With r2SCAN, we obtain for SrCaPI (R3m) (remark: without LO-TO splitting) an ω_max(Γ) of 244 cm-1.

With r2SCAN, we obtain for GaAlPAs (R3m) (-3% uniaxial strain along [0001], other dimensions held) (remark: without LO-TO splitting) an ω_max(Γ) of 457 cm-1.

Calculations on the barium iridium arsenide BaIr₂As₂ (I4/mmm) with PET-OMat-S (machine-learned potential) (remark: without LO-TO splitting) yield an ω_max(Γ) of 247 cm-1.

Calculations on LaYPS (R3m) with PET-OMAD-S (machine-learned potential) (remark: without LO-TO splitting) yield an ω_max(Γ) of 283 cm-1.

With PBEsol, we obtain for Zr₂Ni₂GeSi (P4mm) (remark: without LO-TO splitting) an ω_max(Γ) of 373 cm-1.

Calculations on the barium yttrium fluoride BaYF₅ (P4/mmm) (-1.5% biaxial strain in the (001) plane) with r2SCAN+D3(BJ) (remark: without LO-TO splitting) yield an ω_max(Γ) of 441 cm-1.

Calculations on nickel disilicide (NiSi₂) (Pnnm) (on the lattice of PtSi2) with MACE-MPA-0 (machine-learned potential) (remark: without LO-TO splitting) yield an ω_max(Γ) of 262 cm-1.

With r2SCAN, we obtain for intermetallic ZrPt (Pmma) (on the lattice of TiPt) (remark: without LO-TO splitting) an ω_max(Γ) of 269 cm-1.

Calculations on intermetallic Sc₃Ir₂Ag (P4/mmm) with LDA (remark: without LO-TO splitting) yield an ω_max(Γ) of 329 cm-1.

Calculations on the zirconium rhodium aluminum germanide Zr₃RhAl₃Ge₂ (P-62m) with PET-OMat-S (machine-learned potential) (remark: without LO-TO splitting) yield an ω_max(Γ) of 344 cm-1.

With HSE12, we obtain for L12 tantalum trialuminide (remark: without LO-TO splitting) an ω_max(Γ) of 343 cm-1.

As measured, LiGaTe2 (I-42d) has a highest zone-centre phonon of 340 cm⁻¹ (Raman and infrared spectra). Calculations on LiGaTe2 (P-4m2) with PET-MAD-S 1.6+D3(BJ) (machine-learned potential) (remark: without LO-TO splitting) yield an ω_max(Γ) of 366 cm-1.